According to DFT-HSE06, ScLa3S6 (space group P2_1/m) has a computed band gap of 1.87 eV. According to DFT-HSE06, AuAl5Te8 (space group P-42m) has a computed band gap of 1.52 eV. According to DFT-HSE06, Li2CsP (space group R-3m) has a computed band gap of 1.32 eV. At the r²SCAN+rVV10 level, UPaCs2S6 (space group Fm-3m) shows a computed band gap of 1.00 eV. According to r²SCAN+rVV10, Au2PtSb6 (space group P-31m) has a computed band gap of 0.00 eV. According to DFT-r2SCAN, Ta2Co3Ga (space group P63/mmc) has a computed band gap of 0.00 eV. At the r²SCAN+rVV10 level, Cs2Pm2ZrS6 (space group C2/m) (remark: 4f levels left out) shows a computed band gap of 2.23 eV. According to r²SCAN+rVV10, BiTlP2Se6 (space group P2_1/c) has a computed band gap of 1.49 eV. In the lab, it shows a band gap of 1.23 eV (powder, 295 K, diffuse reflectance). At the DFT-HSE06 level, C8H10N2O4 (space group P-1) shows a computed band gap of 4.37 eV. At the DFT-HSE06 level, PaZn2I8 (space group C2/m) shows a computed band gap of 3.18 eV. At the DFT-HSE06 level, SrRb4F6 (space group R-3c) shows a computed band gap of 7.88 eV. According to GW (G0W0 from r²SCAN), TiGeTe4 (space group Cmc2_1) has a computed band gap of 0.53 eV. At the DFT-r2SCAN level, Hf5Fe4Ag (space group P4/mmm) shows a computed band gap of 0.00 eV. According to DFT-HSE06, HoDy2Na3S6 (space group C2/m) (remark: 4f levels left out) has a computed band gap of 3.20 eV. At the DFT-HSE06 level, GaNiTe2 (space group I-42d) shows a computed band gap of 0.06 eV. According to DFT-HSE06, CrCuKSe2S (space group P2_1/m) has a computed band gap of 0.00 eV.